DFT results

## GaCe (Cmcm)
rMS-RPBEl results
D(E) averaged from about 0.2 eV below to about 0.2 eV above E_F: 1.911 states/eV per atom
⟨v_F⟩: 1.012 10⁵ m/s
spin polarisation in the vicinity of the Fermi level: 73.31 %
largest single-site spin moment (m_max): 0.803 Bohr magnetons

## Al4RhCo2 (R-3m)
PBEsol results
C33: 281.5 GPa
C44: 79.91 GPa
Poisson's ratio (Hill): 0.262
speed of sound (longitudinal, polycrystalline): 6.913 km/s
polycrystalline shear wave velocity: 3.924 km/s
Debye temperature from elastic constants: 548.9 K

## C2H6O6 (P21/c), at 1.5 GPa
rVV10 results
cell volume per atom: 7.8 A^3/atom
measured: C2H6O6 (P21/c) at ambient pressure: volume 8.71 Å³/atom (100 K, diffraction)

## SnMgF6 (P-31c)
SevenNet-0 (machine-learned potential) results
C44: 40.64 GPa
Poisson's ratio (Hill): 0.135
speed of sound (longitudinal, polycrystalline): 4.162 km/s
polycrystalline shear wave velocity: 2.703 km/s
Debye temperature from elastic constants: 368.5 K